{"formula": "trigonal Mg3P2", "sg": "#164", "xc": "DFT (PBEsol)", "cell volume per atom [Å³ per atom]": 19.2, "experimental value": "Mg3P2 (Pn-3m): volume 20.75 Å³/atom (diffraction)"}